DFT results

Task: estimate the CHGNet 0.3.0+D3(BJ) (machine-learned potential) result for SrBi2O4 in R-3m (remark: without LO-TO splitting).
Answer: highest phonon wavenumber at q = 0 (without LO–TO splitting) 631 1/cm

Q: What does HSE give for YSi2 in P6/mmm (uniaxial strain ε = +3.6% along [1-100]) (remark: without LO-TO splitting)?
A: The highest phonon wavenumber at q = 0 (without LO–TO splitting) is 469 1/cm.

Task: estimate the PET-OMAD-S (machine-learned potential) result for Pd2AgSn2 in P-3m1 (remark: without LO-TO splitting).
Answer: highest phonon wavenumber at q = 0 (without LO–TO splitting) 191 1/cm

Task: estimate the PET-OMAD-S (machine-learned potential) result for SnPbGe4S2Te4 in Cm (+3% (001) biaxial strain, out-of-plane dimension fixed) (remark: without LO-TO splitting).
Answer: highest phonon wavenumber at q = 0 (without LO–TO splitting) 194 1/cm

Task: estimate the N12 result for CaMg2Ag2 in I4/mmm (+2% biaxial strain parallel to (100)) (remark: without LO-TO splitting).
Answer: highest phonon wavenumber at q = 0 (without LO–TO splitting) 290 1/cm

Task: estimate the HSE result for YAg2 in I4/mmm (remark: without LO-TO splitting).
Answer: highest phonon wavenumber at q = 0 (without LO–TO splitting) 168 1/cm

Q: What does GGA-PBEsol give for Mg2HfTiO6 in R3 (uniaxial strain ε = -1.5% along [0001]) (remark: without LO-TO splitting)?
A: The highest phonon wavenumber at q = 0 (without LO–TO splitting) is 764 1/cm.

Q: What does r²SCAN give for CaMgZn2Al in I-4m2 (-1.5% biaxial strain parallel to (001)) (remark: without LO-TO splitting)?
A: The highest phonon wavenumber at q = 0 (without LO–TO splitting) is 283 1/cm.

Task: estimate the GGA-PBEsol result for AlBP2 in R3m (uniaxial strain ε = -1% along [0001]) (remark: without LO-TO splitting).
Answer: highest phonon wavenumber at q = 0 (without LO–TO splitting) 718 1/cm

Task: estimate the r²SCAN result for InAlB2P4 in Pm (remark: without LO-TO splitting).
Answer: highest phonon wavenumber at q = 0 (without LO–TO splitting) 725 1/cm

Q: What does GGA-PBEsol give for La2Zr2O5Se2 in I4/mmm (at 6 GPa) (remark: without LO-TO splitting)?
A: The highest phonon wavenumber at q = 0 (without LO–TO splitting) is 863 1/cm.

Task: estimate the CHGNet 0.3.0 (machine-learned potential) result for BaCu3O4 in Cmmm (uniaxial strain ε = +3% along [001]) (remark: without LO-TO splitting).
Answer: highest phonon wavenumber at q = 0 (without LO–TO splitting) 505 1/cm

Task: estimate the PET-OMat-S (machine-learned potential) result for Ag2In2Se3S in Pm (uniaxial strain ε = +1% along [010]) (remark: without LO-TO splitting).
Answer: highest phonon wavenumber at q = 0 (without LO–TO splitting) 315 1/cm

Task: estimate the r²SCAN result for Ge2SiN4 in Fd-3m (remark: without LO-TO splitting).
Answer: highest phonon wavenumber at q = 0 (without LO–TO splitting) 882 1/cm

Task: estimate the LDA result for BeC2 in P42/mnm (remark: without LO-TO splitting).
Answer: highest phonon wavenumber at q = 0 (without LO–TO splitting) 1973 1/cm

Task: estimate the GGA-PBEsol result for LaGaAl3 in I4mm (remark: without LO-TO splitting).
Answer: highest phonon wavenumber at q = 0 (without LO–TO splitting) 345 1/cm

Task: estimate the HISS result for YCuOTe in P4/nmm (remark: without LO-TO splitting).
Answer: highest phonon wavenumber at q = 0 (without LO–TO splitting) 503 1/cm

Q: What does GGA-PBEsol give for AgCuS in P63/mmc (lattice fixed to that of NaCuS) (remark: without LO-TO splitting)?
A: The highest phonon wavenumber at q = 0 (without LO–TO splitting) is 235 1/cm.

Task: estimate the HSE result for Ba2PtAu in Amm2 (remark: without LO-TO splitting).
Answer: highest phonon wavenumber at q = 0 (without LO–TO splitting) 105 1/cm

Q: What does HSE give for NiP in Cmcm (on the lattice of MoP) (remark: without LO-TO splitting)?
A: The highest phonon wavenumber at q = 0 (without LO–TO splitting) is 263 1/cm.

Task: estimate the r²SCAN result for V5Sn in Cmmm (remark: without LO-TO splitting).
Answer: highest phonon wavenumber at q = 0 (without LO–TO splitting) 336 1/cm

Task: estimate the GGA-PBEsol result for Mg2Pd3Zn in P4/mmm (remark: without LO-TO splitting).
Answer: highest phonon wavenumber at q = 0 (without LO–TO splitting) 294 1/cm

Task: estimate the r2SCAN+D3(BJ) result for Hf4TiS6Se4 in P3m1 (uniaxial strain ε = +0.5% along [1-100]) (remark: without LO-TO splitting).
Answer: highest phonon wavenumber at q = 0 (without LO–TO splitting) 330 1/cm

Task: estimate the PET-OMAD-S (machine-learned potential) result for L12 PdCu3 in Pm-3m (remark: without LO-TO splitting).
Answer: highest phonon wavenumber at q = 0 (without LO–TO splitting) 244 1/cm

Q: What does SevenNet-l3i5 (machine-learned potential) give for perovskite GdScO3 (uniaxial strain ε = +1% along [100]) (remark: without LO-TO splitting)?
A: The highest phonon wavenumber at q = 0 (without LO–TO splitting) is 628 1/cm.
As measured, unstrained GdScO3 (Pnma) has a highest zone-centre phonon of 669 cm⁻¹ (single crystal, polarized Raman scattering at room temperature).

Task: estimate the GGA-PBEsol result for Cd2Zn3S2Se3 in Imm2 (+1.5% (001) biaxial strain, out-of-plane dimension fixed) (remark: without LO-TO splitting).
Answer: highest phonon wavenumber at q = 0 (without LO–TO splitting) 285 1/cm

Q: What does LDA give for MgGaBi in F-43m (remark: without LO-TO splitting)?
A: The highest phonon wavenumber at q = 0 (without LO–TO splitting) is 216 1/cm.

Q: What does r²SCAN give for CdHg3S4 in P-43m (lattice fixed to that of MgHg3S4) (remark: without LO-TO splitting)?
A: The highest phonon wavenumber at q = 0 (without LO–TO splitting) is 290 1/cm.

Task: estimate the GGA-PBEsol result for SrRuO3 in I4/mcm (+0.5% biaxial strain parallel to (110)) (remark: without LO-TO splitting).
Answer: highest phonon wavenumber at q = 0 (without LO–TO splitting) 657 1/cm

Task: estimate the MACE-MPA-0 (machine-learned potential) result for HfTiMnIr in P4mm (remark: without LO-TO splitting).
Answer: highest phonon wavenumber at q = 0 (without LO–TO splitting) 278 1/cm

Task: estimate the MACE-MPA-0 (machine-learned potential) result for LiBaSeH in P4/nmm (remark: without LO-TO splitting).
Answer: highest phonon wavenumber at q = 0 (without LO–TO splitting) 685 1/cm

Task: estimate the AM05 result for SrCaAgSb in F-43m (remark: without LO-TO splitting).
Answer: highest phonon wavenumber at q = 0 (without LO–TO splitting) 149 1/cm